Calculated properties

orthorhombic SbH3 in Ama2
functional: vdW-DF3-opt2
mean atomic volume: 18 Å3/atom

cubic Fe4CrV in F-43m
functional: BEEF-vdW
remark: doubtful
mean atomic volume: 12 Å3/atom

rhombohedral InAgPd2Sc4 in R-3m, +1% (11-20) biaxial strain
functional: PBEsol
mean atomic volume: 19 Å3/atom

rhombohedral graphite (C) in R-3m
functional: r²SCAN+rVV10
mean atomic volume: 9 Å3/atom
observed: volume 8.74 Å³/atom (diffraction)